According to DFT-r2SCAN, Sc2CoCuSn2 (Pmc21) has a formation energy of -0.47 eV per atom.
At the DFT-r2SCAN level, Y3ReB7 (Cmcm) shows a formation energy of -0.67 eV per atom.
According to r2SCANh, TcCd11As24 (C222) has a formation energy of -0.10 eV per atom.
At the DFT-r2SCAN level, Mg3Au2Cd (P-3m1) shows a formation energy of -0.47 eV per atom.
According to r2SCAN+rVV10, CuIn2AsTe2 (Cc) has a formation energy of -0.33 eV per atom.
At the optB86b-vdW level, RbTlO (C2/m) shows a formation energy of -1.06 eV per atom.
At the DFT-PBEsol level, YHf2B6 (P6/mmm) shows a formation energy of -0.95 eV per atom.
At the DFT-r2SCAN level, Tc4Fe3Ga2 (P-1) (NM calculation) shows a formation energy of 0.23 eV per atom.
As measured, LaCO (C2/m) has a formation enthalpy of -1339 kJ/mol for La2O2C2 (CO equilibrium pressure over La2O3 + C). According to DFT-HSE06, LaCO (C2/m) has a formation energy of -2.00 eV per atom.
According to r2SCANh, Sr8Pt8PoTe7O48 (P312) has a formation energy of -1.53 eV per atom.
At the DFT-PBEsol level, V4Mo3Al (P4/mmm) shows a formation energy of -0.13 eV per atom.
According to r2SCANh, Lu6In5CrO18 (Cm) has a formation energy of -2.87 eV per atom.